Ba2ZnS3 in Pnma by DFT-HSE06 -> calculated band gap 2.95 eV; vs experiment: band gap = 3.18 eV (powder, optical absorption spectrum)